Calculated properties

1. NbMoS2Se2 (space group P-6m2): rVV10 DOS near EF (about ±0.2 eV) 0.611 states/eV per atom, VRH shear modulus G 26.55 GPa, isotropic Young's modulus in the Voigt–Reuss–Hill (VRH) scheme 67.93 GPa, elastic modulus C11 162.9 GPa, elastic modulus C12 49.33 GPa, elastic modulus C13 13.51 GPa
2. rhombohedral In₆GaP₄As₃ (space group R3m, no. 160): DFT (PBEsol) heat of formation -0.21 eV atom⁻¹
3. hexagonal MoP (space group P6₃/mmc, no. 194): MS1 heat of formation -0.50 eV atom⁻¹
4. orthorhombic SiO₂ (space group C222₁, no. 20), at 6 GPa: PET-OMAD-S (machine-learned potential) bulk modulus B0 48 GPa; vs experiment: SiO2 (amorphous, fused quartz) at ambient pressure: bulk modulus = 36.4 GPa (ultrasonic)
5. orthorhombic InAl₃N₄ (space group Amm2, no. 38): r²SCAN+D4 calculated minimum direct band gap 2.445 eV
6. monoclinic BaSrMgB₂S₆ (space group Cm, no. 8), +2% biaxial strain in the (100) plane, other dimensions held: PET-MAD-S 1.6 (machine-learned potential) strain energy 6.569 meV per atom, average of the two in-plane principal stresses (tension taken as positive) 2.275 GPa
7. monoclinic ZnAl₂Se₃S (space group Cm, no. 8): r2SCAN meta-GGA (remark: doubtful) hole eff. mass (directional harmonic avg.) 0.703 m₀
8. trigonal VSSe (space group P3m1, no. 156): HISS total magnetic moment per atom 0.33 μB per atom
9. KLaTl2I6 (space group R3): SevenNet-0 (machine-learned potential) lowest zone-center optical phonon frequency (negative if imaginary) 20.19 cm⁻¹
10. monoclinic AgCuGa₂S₂Te₂ (space group C2, no. 5): DFT-LDA heat of formation -0.40 eV atom⁻¹
11. tetragonal Tl₃InF₄ (space group I4mm, no. 107): HSE06 hybrid DFT (remark: doubtful: it includes the strain energy of another functional's geometry) mixing energy relative to TlF and InF in the P4/nmm structure -3.227 meV per atom
12. tetragonal LiRh₂NiC (space group P4/mmm, no. 123), on the lattice of MgRh2NiC: DFT (PBEsol) DOS near EF (about ±0.2 eV) 0.867 states/eV per atom, largest local magnetic moment (spin contribution) 0.000 μ_B
13. rhombohedral PdCu (space group R3̄m, no. 166): TM DOS near EF (about ±0.4 eV) 1.098 states/eV per atom
14. monoclinic InGaAl₂Sb₃As (space group Cm, no. 8): BEEF-vdW (remark: doubtful: the gap is so narrow that the bands may be inverted) electron effective mass m* 0.03 m₀
15. TiNbRu6 (space group P4/mmm): DFT (PBEsol) elastic modulus C33 400.2 GPa, elastic modulus C44 165.7 GPa, Poisson's ratio νH in the Hill approximation 0.303, aggregate compressional wave velocity VP 6.448 km/s, S-wave velocity of the polycrystalline material 3.431 km/s, Debye temperature ΘD from the average sound velocity 473.2 K
16. cubic ScHfIrAg (space group F4̄3m, no. 216), on the lattice of ScHfIrRh: rSCAN calculated Eg 0.00 eV
17. monoclinic K₂ThGeSeS₃ (space group Pm, no. 6): HSE06 hybrid DFT calculated minimum direct band gap 2.649 eV
18. tetragonal Cs₃KSe₂ (space group P4̄m2, no. 115), on the lattice of Cs3KS2: PBEsol0 calculated minimum direct band gap 3.530 eV
19. monoclinic AgSeO₃ (space group P2₁/m, no. 11), on the lattice of AgTeO3: DFT (PBEsol) lowest zone-center optical phonon frequency (negative if imaginary) -262.1 cm⁻¹
20. Ni₃In₂Se₂ shandite, -2.25% biaxial strain in the (11-20) plane, other dimensions held: r2SCAN meta-GGA average distance from each atom to its closest neighbor 2.384 Å, shortest bond length from Ni to its first coordination sphere 2.249 Å, longest Ni bond length in the first coordination shell 2.256 Å
21. orthorhombic CrMo₂Si (space group Ama2, no. 40): DFT (PBEsol) calculated Eg 0.00 eV
22. orthorhombic Fr₂KTl₃Cl₆ (space group Amm2, no. 38): r2SCAN meta-GGA (remark: without LO-TO splitting) highest phonon wavenumber at q = 0 (without LO–TO splitting) 173 cm⁻¹
23. orthorhombic CrCo₂ (space group Fmmm, no. 69): DFT (PBEsol) (remark: doubtful: it relaxed to a cell whose proportions differ from the given one's by over 8%) volume 10.3 Å³ per atom
24. monoclinic Mg₂Si₂PSbAs₂ (space group C2, no. 5), -1.5% biaxial strain in the (001) plane: HSE06 hybrid DFT calculated Eg 1.51 eV
25. rhombohedral GePTe₃ (space group R3̄, no. 148), -1.5% biaxial strain in the (0001) plane: vdW-DF3-opt2 volume 28.1 Å³ per atom
26. trigonal As₂O₃ (space group P31c, no. 159): PET-OMat-S+D3(BJ) (machine-learned potential) (remark: without LO-TO splitting) highest phonon wavenumber at q = 0 (without LO–TO splitting) 719 cm⁻¹; vs experiment: As2O3 (P21/c): highest zone-centre phonon = 814 cm⁻¹ (Raman)
27. orthorhombic GaAlIn₂NAs₃ (space group Pmm2, no. 25): DFT (PBEsol) lowest zone-center optical phonon frequency (negative if imaginary) 49.18 cm⁻¹
28. orthorhombic HfNb₂Rh₆Zn₃ (space group Immm, no. 71): DFT (PBEsol) DOS near EF (about ±0.4 eV) 0.608 states/eV per atom, maximum phonon frequency at Γ (simulation cell) 229.5 cm⁻¹
29. orthorhombic Mo₂CSi (space group Pmm2, no. 25): PET-MAD-S 1.6 (machine-learned potential) volume 12.8 Å³ per atom
30. rhombohedral Cd₃Hg₂Se₅ (space group R3m, no. 160): vdW-DF3-opt2 (remark: without LO-TO splitting) highest phonon wavenumber at q = 0 (without LO–TO splitting) 184 cm⁻¹
31. PbZn3S4 (space group I-42m): r2SCAN meta-GGA ⟨ε∞⟩ 6.126, n∞ (orientational average) 2.475
32. tetragonal PtCuAl₂ (space group I4̄m2, no. 119): SevenNet-l3i5 (machine-learned potential) (remark: without LO-TO splitting) highest phonon wavenumber at q = 0 (without LO–TO splitting) 317 cm⁻¹